Within RPBE, CsBiF6 [R-3] is found to have a theoretical band-gap energy of 2.2 eV.
Within r2SCAN, dicalcium ruthenate (Ca<sub>2</sub>RuO<sub>4</sub>) [Cmce, #64] ((001) plane strained biaxially by +2%, remaining dimensions unchanged) is found to have a theoretical band-gap energy of 0.0 eV.
ordered Ga<sub>0.75</sub>Al<sub>0.25</sub>As [Pm, #6] (+2% (001) biaxial strain) was studied in HSE06@PBE, where its theoretical band-gap energy equals 1.2 eV. As measured, Ga0.75Al0.25As (alloy, F-43m) has a band gap of 1.81 eV (film, 300 K, direct, reflectivity).
monoclinic zirconium(IV) oxide [P2<sub>1</sub>/c, #14] (+1.5% (001) biaxial strain) was studied in AM05, where its theoretical band-gap energy equals 3.5 eV. In the lab, unstrained ZrO2 (P21/c) shows a band gap of 5.5 eV.
Within PBE, IrAl [P3m1] (-3% biaxial strain in the (0001) plane, other dimensions held) is found to have a theoretical band-gap energy of 0.0 eV.
Within PBE0@PBE, ordered Ga<sub>0.75</sub>In<sub>0.25</sub>P [P3m1, #156] is found to have a theoretical band-gap energy of 2.4 eV.
Within LDA, monoclinic hafnium(IV) oxide is found to have a theoretical band-gap energy of 3.9 eV. Experimentally, HfO2 (P21/c) has a band gap of 5.8 eV (monoclinic).
A two-dimensional structure of SnZnSe<sub>2</sub> was studied in HSE06@PBE, where its theoretical band-gap energy equals 2.0 eV.
CdCoO<sub>3</sub> [P4/mmm, #123] (P4/mbm starting geometry) was studied in PW91, where its theoretical band-gap energy equals 0.0 eV.
Within PBEsol, MnSeTe [P2<sub>1</sub>/c, #14] (uniaxially strained by -1.2% along [001]) is found to have a theoretical band-gap energy of 0.0 eV.
Within PBEsol, ordered Si<sub>0.5</sub>Sn<sub>0.5</sub> [Cm, #8] (+2% (100) biaxial strain) is found to have a theoretical band-gap energy of 0.0 eV.
Within PW91, Ta2TiVC4 [C2/m] (+2.4% uniaxial strain along [010], other dimensions held) is found to have a theoretical band-gap energy of 0.0 eV.
Within rev-vdW-DF2, tetragonal TaRu (P4/mmm starting geometry) is found to have a theoretical band-gap energy of 0.0 eV.
Within GW (G₀W₀@LDA), CsCl-type CsBr [Pm-3m] is found to have a theoretical band-gap energy of 6.3 eV. In the lab, CsBr (Pm-3m) shows a band gap of 7.3 eV.
C3Si [P3m1] was studied in r2SCAN, where its theoretical band-gap energy equals 1.5 eV.
Within SCAN, RhHgPb<sub>4</sub> [I422, #97] (uniaxially strained by +0.75% along [100]) is found to have a theoretical band-gap energy of 0.0 eV.
ordered Zr<sub>0.5</sub>Ti<sub>0.5</sub>O<sub>2</sub> [Cmmm, #65] (-1% (001) biaxial strain) was studied in HSE06, where its theoretical band-gap energy equals 3.6 eV. As measured, unstrained Zr0.5Ti0.5O2 (alloy, Pbcn) has a band gap of 3.65 eV (diffuse reflectance at room temperature).
Ba<sub>2</sub>LaNbO<sub>6</sub> [C2/m, #12] was studied in PBEsol, where its theoretical band-gap energy equals 3.1 eV.
barium zirconium oxide (BaZrO<sub>3</sub>) [I4/mcm, #140] was studied in GLLB-SC, where its theoretical band-gap energy equals 6.1 eV. Measurements on BaZrO3 (cubic perovskite, Pm-3m) find a band gap of 5.3 eV.
Within PBE+D3(BJ), TaMoAs<sub>2</sub>I<sub>2</sub> [Cm, #8] (uniaxially strained by -1% along [010]) is found to have a theoretical band-gap energy of 0.0 eV.
Ga<sub>2</sub>AlN<sub>3</sub> [P3m1, #156] (under an applied pressure of 12 GPa) was studied in PBE, where its theoretical band-gap energy equals 2.6 eV. In the lab, Ga2AlN3 (alloy, P63mc) shows a band gap of 4.09 eV (film, photoluminescence peak).
berlinite-type gallium(III) phosphate (+1% (0001) biaxial strain) was studied in HSE06@PBE, where its theoretical band-gap energy equals 6.3 eV. When unstrained GaPO4 (P3121) is measured, the band gap is 7.1 eV.
Within RPBE, cubic perovskite lead metastannate is found to have a theoretical band-gap energy of 1.6 eV. Experiment gives PbSnO3 (Fd-3m) a band gap of 2.8 eV (powder, UV-vis diffuse reflectance).
A two-dimensional structure of ScNbSe<sub>2</sub>Te<sub>2</sub> was studied in PBEsol, where its theoretical band-gap energy equals 0.0 eV.